Simulation summary

| formula | symmetry | functional | remark | magnetization M [μB per atom] | experiment |
|---|---|---|---|---|---|
| SrZnSbAs | Pnma | r2SCAN | - | 0.00 | - |
| CsSnVF6 | Imma | r2SCAN+U | - | 0.00 | - |
| Ga₆PdCe | P4/mmm | PBE | - | 0.00 | saturation moment per atom 0.1375 μB (layered tetragonal, single crystal, in a saturating field, 2 K, SQUID magnetization) |
| Be₂SrTeO₆ | R3̄ | r2SCAN | - | 0.00 | - |
| PdMnTe | F4̄3m | PBE | - | 0.00 | - |
| Nb₂AuAcO₇ | P4/mmm | r2SCAN | - | 0.00 | - |
| Cr(OH)2F·H2O | P21 | r2SCAN+U+rVV10 | the magnetic order is undecided | 0.33 | - |
| CrB-type niobium monoboride | - | PBE | - | 0.00 | - |